Simulation summary

formula  symmetry  method  result  lab value
PdSeO4 (palladium selenate)  C2/c  HSE  calculated direct band gap 3.48 eV; calculated band gap with SOC 3.37 eV; ρ 4.25 g/cc; energy above the lowest-energy combination of other phases 7 meV atom⁻¹  -
Cu2ZnSiSe3S  Cm  HSE  calculated direct band gap 1.79 eV  -
inverse spinel zinc orthostannate  Imma  HSE  calculated direct band gap 2.81 eV  -
BaSi2O5 (barium disilicate)  Pnma  HSE  calculated direct band gap 6.77 eV  -
CuGaSnS4  Imma  HSE  calculated direct band gap 1.62 eV  -
InAl4As5  Imm2  HSE  calculated direct band gap 1.89 eV; calculated band gap with SOC 1.85 eV  -
Mg3VO4  P2/c  r2SCAN+U  calculated direct band gap 2.68 eV  -
Ga2Se5  C2/c  HSE06+D3  calculated direct band gap 2.19 eV; calculated band gap with SOC 2.15 eV; ρ 5.34 g/cc; energy above the lowest-energy combination of other phases 22 meV atom⁻¹  -
stannite-type Cu2CdSnTe4  -  HSE06+D3  calculated direct band gap 0.88 eV; calculated band gap with SOC 0.62 eV; ρ 6.25 g/cc; energy above the lowest-energy combination of other phases -1 meV atom⁻¹  density 6.127 g/cm³ (stannite, 300 K, X-ray)
Ga3AlO6  R-3  r2SCANh  calculated direct band gap 5.39 eV; ρ 5.95 g/cc; energy above the lowest-energy combination of other phases 22 meV atom⁻¹  Al0.5Ga1.5O3 (alloy, monoclinic beta, C2/m): band gap 5.15 eV (film, XPS energy loss onset)
Ba3CdTa2O9  P-3m1  HSE  calculated direct band gap 5.26 eV  -
SrPbO2  P21/m  HSE  calculated direct band gap 3.42 eV  -
ZnInAsTe  I212121  r2SCAN+rVV10  calculated direct band gap 0.78 eV  -
Na2Sn(C2O4)2  C2/c  HSE  calculated direct band gap 4.14 eV; calculated band gap with SOC 4.10 eV  -
AgPS3  C2/m  HSE  calculated direct band gap 2.67 eV  -
Ag2CdSnTe4  I-4  HSE  calculated direct band gap 0.81 eV; ρ 5.81 g/cc; energy above the lowest-energy combination of other phases -11 meV atom⁻¹  -